First-principles data

When CsFe2Se3 (Cmcm) is calculated with r2SCAN+rVV10, the volumetric mass density is 4.85 g cm⁻³, the signed distance to the hull of all other phases (positive above) is -44 meV per atom and the atomization energy per atom is 3.94 eV atom⁻¹. When Tl3GaCl5 (P321) is calculated with PBE, the net magnetic moment μ is 0.00 μ_B/atom. We ran HSE06 on LiScHfO4 (I-4m2) and found that its net magnetic moment μ is 0.00 μ_B/atom. We ran HSE06 on scheelite-type potassium periodate and found that its theoretical energy gap is 4.59 eV. We ran r2SCAN on Fe7Ni (Im-3m) and found that its net magnetic moment μ is 2.46 μ_B/atom. When Zr9Ni11 (I4) (non-spin-polarized) is calculated with r2SCAN, the volumetric mass density is 7.73 g cm⁻³, the atomization energy per atom is 5.53 eV atom⁻¹ and the D(EF) is 0.79 per eV per atom. When Na2Fe5O8 (P1) is calculated with r2SCAN, the theoretical lowest direct bandgap is 0.70 eV. We ran r2SCAN on V2OsB2 (P4/mbm) and found that its atomic volume is 10.0 Å^3/atom. When Tl2CdSnTe4 (I-42m) is calculated with r2SCAN+rVV10, the net magnetic moment μ is 0.00 μ_B/atom. We ran r2SCAN on NdMg2Cd (Fm-3m) and found that its K0 is 46 GPa. We ran G0W0@r2SCAN on LaLuSe3 (Cmcm) and found that its lowest direct QP gap from one-shot GW starting from r2SCAN is 2.05 eV and its energy of the minimum direct gap above Eg in r²SCAN-based G₀W₀ is 0.40 eV. We ran a study of an altermagnet's splitting in HSE06 (with r2SCAN's k-mesh correction) on copper iron selenide (Fmm2) and found that its mean AM spin splitting at the HSE06 level is 0.069 eV. When K2SrTa2O7 (I4/mmm) is calculated with HSE06, the theoretical lowest direct bandgap is 4.10 eV. We ran PBE on Na4In3I13 (P-43m) and found that its atomic volume is 102.7 Å^3/atom. We ran DD-r2SCANH with spin-orbit coupling on zinc sulfate (I-4) and found that its difference between the lowest direct and fundamental band gaps (E_dir − Eg) in DD-r2SCANH is 0.53 eV. We ran PBEsol+U+V (U and V by linear response) on Mg3NiO4 (Pm-3m) (element: Ni) and found that its maximum atomic moment m_max within PBEsol+U+V is 1.65 μB. When CsI (P63/mmc) is calculated with HSE06, the net magnetic moment μ is 0.00 μ_B/atom. We ran r2SCAN+rVV10 on Cu4TiS4 (I-42m) and found that its theoretical energy gap is 1.64 eV. We ran G0W0@r2SCAN on delafossite AgScO2 (R-3m) and found that its lowest direct QP gap from one-shot GW starting from r2SCAN is 4.35 eV and its energy of the minimum direct gap above Eg in r²SCAN-based G₀W₀ is 0.64 eV. When Pr2O2Se (P-3m1) (no spin) is calculated with PBE, the atomic volume is 20.4 Å^3/atom. When Pr2O2Se (P-3m1) is measured, the volume is 19.57 Å³/atom (diffraction). We ran r2SCAN+U on K6Ni5Mn6O23 (P1) (remark: the magnetic order is undecided) and found that its max. atomic moment is 2.63 μB, its saturation magnetisation μ_0M_s is 0.23 T and its FM stabilisation energy against the most favourable competing order is -19 meV per magnetic atom. We ran r2SCAN on NiAuTe2 (P-3m1) (no spin) and found that its K0 is 94 GPa. When LuNi4Sn (F-43m) is calculated with r2SCAN, the shear modulus μ is 58.8 GPa and the Young's modulus of elasticity is 157 GPa. When CaMg4CdP4 (P-3m1) is calculated with HSE06, the theoretical energy gap is 1.67 eV. We ran HSE06 on Cs2CuO2 (I4/mmm) and found that its ΔHf is -0.95 eV atom⁻¹. We ran r2SCAN+U on KPbCrF6 (F-43m) and found that its atomic volume is 13.9 Å^3/atom. When MnFe4SiB2 (I4/mcm) is calculated with r2SCAN, the atomic volume is 9.9 Å^3/atom. When BaCuVS4 (P4/nbm) is calculated with PBE, the ΔHf is -1.16 eV atom⁻¹. When CsNpO4 (Pbam) (no spin) is calculated with r2SCAN, the ΔHf is -2.63 eV atom⁻¹. When Pd2In (Pnma) is calculated with r2SCAN, the shear modulus μ is 38 GPa and the Young's modulus of elasticity is 106 GPa. We ran r2SCAN+U on Ca2TiTcO6 (P21/c) and found that its net magnetic moment μ is 0.00 μ_B/atom. We ran HSE06 on Zr2IBr3 (Pm) and found that its theoretical energy gap is 1.08 eV.